{"formula": "intermetallic Li₂PtAl", "sg": "No. 216", "xc": "DFT-r2SCAN", "density [g/cm³]": 7.217, "mean distance to the nearest neighbour [Å]": 2.603, "lattice constant a [Å]": 6.011, "mean distance from the Pt site to its 8 nearest neighbours [Å]": 2.603, "expt.": "a = 5.996 Å (diffraction)"}
{"formula": "Sr₅MgO₆ (strontium magnesium oxide)", "sg": "No. 12", "xc": "HSE06+BSE", "refractive index at 589 nm with excitons": 2.013}
{"formula": "InB₄Sb₅", "sg": "No. 44", "xc": "OFR2", "formation energy [eV per atom]": 0.3}
{"formula": "ZrWN", "sg": "P31m", "xc": "DFT-PBEsol", "density of states within about 0.2 eV of the Fermi level [states/eV per atom]": 0.323, "shear modulus (Hill average) [GPa]": 146.0, "Young's modulus (Hill average) [GPa]": 370.5, "elastic constant C11 [GPa]": 459.6, "elastic constant C12 [GPa]": 143.3, "elastic constant C13 [GPa]": 188.1}
{"formula": "Cu₂CrS₄ (copper chromium sulfide)", "sg": "No. 111", "case": "-2% (001) biaxial strain", "xc": "DFT-HSE06", "computed smallest direct gap [eV]": 1.173}
{"formula": "TiAl3-type Pd3In", "sg": "I4/mmm", "xc": "SOGGA", "lowest optical phonon at the zone centre (negative if imaginary) [cm⁻¹]": 143.1}
{"formula": "Hf₃ZrS₈ (hafnium zirconium sulfide)", "sg": "No. 10", "xc": "DFT-HSE06", "volume [Å³ per atom]": 22}
{"formula": "phosphorus (P)", "sg": "No. 166", "xc": "HSE06+BSE", "binding energy of the lowest direct exciton [eV]": 0.730, "energy of the lowest bright exciton [eV]": 3.603, "refractive index at 589 nm with excitons": 2.392, "expt.": "P (Cmce): exciton binding = 0.0097 eV (at 12 K, by infrared magneto-reflection, on a single crystal); P (white, I-43m): refractive index = 2.093 (at 657 nm)"}
{"formula": "intermetallic SrYAu₂Zn₂", "sg": "No. 164", "xc": "DFT-HSE06", "density of states within about 0.2 eV of the Fermi level [states/eV per atom]": 0.463}
{"formula": "SrMg2Si2", "sg": "I4/mmm", "xc": "SCAN+rVV10", "volume [Å³ per atom]": 22}
{"formula": "dehydroxylated pyrophyllite (Al2Si4O11)", "sg": "P-1", "case": "-0.75% uniaxial strain along [010]", "xc": "r2SCAN+D3(BJ)", "remark": "without LO-TO splitting", "highest zone-center phonon [cm⁻¹]": 1144}
{"formula": "intermetallic Ti₄Al₃", "sg": "No. 191", "xc": "DFT-PBEsol", "remark": "without LO-TO splitting", "highest zone-center phonon [cm⁻¹]": 500}
{"formula": "In₂B₂PSb₃", "sg": "No. 160", "xc": "DFT-HSE06", "volume [Å³ per atom]": 24}
{"formula": "intermetallic LiPbBi", "sg": "No. 129", "xc": "DFT-PBEsol", "shear modulus (Hill average) [GPa]": 17.88, "Young's modulus (Hill average) [GPa]": 46.54, "elastic constant C11 [GPa]": 65.05, "elastic constant C12 [GPa]": 34.07, "elastic constant C13 [GPa]": 24.09, "elastic constant C33 [GPa]": 58.61}
{"formula": "NaAgS (sodium silver sulfide)", "sg": "No. 216", "xc": "PET-OMAD-S (machine-learned potential)", "formation energy [eV per atom]": -0.5}
{"formula": "magnesium sulphate (MgSO₄)", "sg": "No. 82", "xc": "DFT-HSE06", "remark": "doubtful: the cell may not be fully relaxed", "lattice constant a [Å]": 5.251}
{"formula": "Zn2HfSnO6", "sg": "R3", "xc": "r2SCAN-L", "computed band gap [eV]": 2.7}
{"formula": "In2AlGaB2As6", "sg": "P1", "case": "on the lattice of In2AlGaB2P6", "xc": "DFT-PBEsol", "lowest optical phonon at the zone centre (negative if imaginary) [cm⁻¹]": 23.43}
{"formula": "Ga₂Al₃P₄As", "sg": "No. 44", "xc": "DFT (LDA)", "formation energy [eV per atom]": -0.5}
{"formula": "intermetallic VIrSn", "sg": "No. 216", "xc": "DFT (LDA)", "volume [Å³ per atom]": 18}
{"formula": "Mn₃N (manganese nitride)", "sg": "No. 182", "xc": "DFT-HSE06", "remark": "not the ground state", "density of states within about 0.2 eV of the Fermi level [states/eV per atom]": 0.317, "spin polarisation near the Fermi level [%]": -86.28, "largest spin moment on one atom [μB]": 3.888}
{"formula": "TaSe2H", "sg": "R3m", "xc": "DFT (LDA)", "electron effective mass [electron masses]": 0.50}
{"formula": "CaCP2", "sg": "R-3m", "xc": "DFT-PBEsol", "remark": "doubtful", "mean electronic relative permittivity": 9.455, "long-wavelength refractive index (mean over directions)": 3.075}
{"formula": "Ta₂NbVS₈ (tantalum niobium vanadium sulfide)", "sg": "No. 25", "xc": "r2SCAN+D3(BJ)", "lattice constant a [Å]": 3.298, "lattice constant b [Å]": 12.23, "lattice constant c [Å]": 5.715, "density [g/cm³]": 5.491, "mean distance to the nearest neighbour [Å]": 2.436}